Calculated properties

compound  space group  system  method  remark  result  measured
GaIn4P3Sb2  Cm  -  PET-OMat-S+D3(BJ) (machine-learned potential)  -  bulk modulus 54 GPa  -
Ag3PtSn4  P2/m  -  PET-OMAD-S (machine-learned potential)  -  volume 21.8 Å³/atom  -
Au6GaAlF12  R-3m  -  PET-MAD-S 1.6 (machine-learned potential)  -  lowest optical phonon at the zone centre (negative if imaginary) -101.4 cm⁻¹  -
La6AgIn  P-6m2  -  DFT-r2SCAN  -  computed band gap 0.00 eV  -
Cl2OSr2  Cmmm  -  DFT (LDA)  -  volume 22.3 Å³/atom  -
Fe2Mo  P63/mmc  +3% biaxial strain in the (10-10) plane  DFT-PBEsol  doubtful  density of states within about 0.4 eV of the Fermi level 1.204 states/eV per atom; spin polarisation near the Fermi level 9.82 %; largest spin moment on one atom 1.260 μB; energy relative to the unstrained cell 29.58 meV/atom; mean in-plane stress, positive in tension 12.95 GPa  -
cubic K2ReBr6  Fm-3m  -1% biaxial strain in the (111) plane  DFT-PBE  not the ground state  lattice constant a 10.60 Å; density 4.147 g/cm³; mean distance to the nearest neighbour 2.796 Å; shortest distance from K to its first shell of neighbours 3.729 Å; longest distance from K to its first shell of neighbours 3.789 Å; strain normal to the (111) plane 0.705 %  unstrained K2ReBr6 (J1_1 type, Fm-3m): density = 4.4 g/cm³ (X-ray density); unstrained K2ReBr6 (K2PtCl6 type, Fm-3m): a = 10.385 Å
InSe  Pnnm  -  PET-OMAD-S (machine-learned potential)  -  bulk modulus 30 GPa  InSe (3-layer polytype, R3m): bulk modulus = 24 GPa (single crystal, single-crystal X-ray diffraction under pressure)
Pb2TiSnO6  Pmm2  -  DFT-PBE  -  lattice constant a 4.034 Å; lattice constant b 8.003 Å; lattice constant c 4.277 Å; density 8.141 g/cm³; mean distance to the nearest neighbour 2.065 Å  -
GeO6Si2  C222  -2.4% biaxial strain in the (001) plane, other dimensions held  SevenNet-0 (machine-learned potential)  -  energy relative to the unstrained cell 13.20 meV/atom; mean in-plane stress, positive in tension -6.075 GPa  -
Au3AgIn  P3m1  -  LAK  -  density of states within about 0.2 eV of the Fermi level 0.298 states/eV per atom  -
LiO3RbV  Cmcm  -  PBE+U  -  lattice constant a 5.470 Å; lattice constant b 12.88 Å; lattice constant c 5.420 Å  -
Br2Cu  C2/m  -  r²SCAN+D3(BJ)  -  shortest distance from Br to its first shell of neighbours 2.408 Å; longest distance from Br to its first shell of neighbours 2.408 Å  -
Hf2N2OTi  I4/mmm  -  vdW-DF2  -  density of states within about 0.2 eV of the Fermi level 0.485 states/eV per atom  -
CV2W3  P4132  -  DFT-PBE  -  formation energy 0.01 eV/atom  -
MgO3Sn  R3m  -  rev-vdW-DF2  -  lowest optical phonon at the zone centre (negative if imaginary) 35.98 cm⁻¹  -
hexagonal CW  -  -2% biaxial strain in the (0001) plane  DFT-PBE  -  density of states within about 0.2 eV of the Fermi level 0.130 states/eV per atom; energy relative to the unstrained cell 24.26 meV/atom; mean in-plane stress, positive in tension -19.02 GPa  -
MgO2Pb  P4/nmm  +1.6% uniaxial strain along [001]  DFT-PBEsol  without LO-TO splitting  highest zone-center phonon frequency 645 cm-1  -
ScTi3N4  Pm-3m  -2% biaxial strain in the (001) plane  DFT-PBE  -  volume 9.7 Å³/atom  -
GeS2Sr  Pmc21  -  DFT-PBE  -  hole mass (harmonic mean over directions) 0.463 m_e  -
GaGeLi  P63mc  -2% biaxial strain in the (0001) plane  AM05  -  volume 16.6 Å³/atom  unstrained GaGeLi (P63mc): volume = 17.07 Å³/atom (diffraction)
CdS2Zn  P-4m2  -  DFT-PBE  -  volume 23.0 Å³/atom  -
YGaN2  P3m1  -  GW (G0W0 from PBE)  -  computed smallest direct gap 2.034 eV  -
O12Si3Sn2Zr  P1  -  SevenNet-l3i5+D3(BJ) (machine-learned potential)  -  bulk modulus 32 GPa  -